Simulation summary

## K2Sc2SnSe6 in C2/m
HSE results
theoretical band gap: 1.4 eV

## monoclinic NiRhAs6 in C2/m, #12
HSE results
theoretical band gap: 0.0 eV

## tetragonal B2CS in I-42d, #122
GW (G₀W₀@r2SCAN) results
theoretical band gap: 2.5 eV

## monoclinic NaAmTiO4 in P2_1/m, #11
HSE results
theoretical band gap: 1.8 eV

## tetragonal La2ScNi2 in P4/mbm, #127
r²SCAN results
theoretical band gap: 0.0 eV

## orthorhombic K2CaZnAs2 in Ibam, #72
HSE results
theoretical band gap: 1.6 eV

## triclinic C9H10AgClN6O4 in P-1, #2
HSE results
theoretical band gap: 3.5 eV

## monoclinic C13H24OS2 in P2_1, #4
r2SCAN+rVV10 results
theoretical band gap: 4.7 eV

## SrPdPt2Si2 in P-3m1
HSE results
theoretical band gap: 0.0 eV

## rhombohedral PdCrO2 in R-3m, #166
HSE results
theoretical band gap: 0.0 eV
experimental value: band gap = 0 eV (delafossite, paramagnetic, metallic, no gap)

## CaEuTi2N4 in Pmm2
HSE results
theoretical band gap: 0.1 eV

## monoclinic CsTlAgCl3 in P2_1/m, #11
HSE results
theoretical band gap: 4.1 eV

## monoclinic Ba2Ti3S8 in C2/m, #12
HSE results
theoretical band gap: 1.6 eV

## triclinic KNaMnSi4O10 in P-1, #2
r2SCAN+U results
theoretical band gap: 3.2 eV

## orthorhombic NbN2F5 in Imm2, #44
HSE results
theoretical band gap: 7.2 eV

## K3Na2ZnF9 in P-3m1
r²SCAN results
theoretical band gap: 0.0 eV

## tetragonal SrSnS2F in P4/nmm, #129
HSE results
theoretical band gap: 0.0 eV

## tetragonal Ca8As5Cl in I-4, #82
HSE results
theoretical band gap: 2.0 eV

## tetragonal GaSnO2F in P4mm, #99
HSE results
theoretical band gap: 3.3 eV

## orthorhombic InSb(P2O7)2 in Pna2_1, #33
HSE results
theoretical band gap: 5.3 eV

## Co2Rh2Ir3 in C2/m
r²SCAN results
theoretical band gap: 0.0 eV

## rhombohedral SrZrF6 (strontium hexafluorozirconate) in R-3m, #166
HSE results
theoretical band gap: 8.6 eV

## cubic Cd2TiO4 in Fd-3m, #227
HSE results
theoretical band gap: 3.9 eV

## monoclinic Ti4N3 in C2/m, #12
r²SCAN results
theoretical band gap: 0.0 eV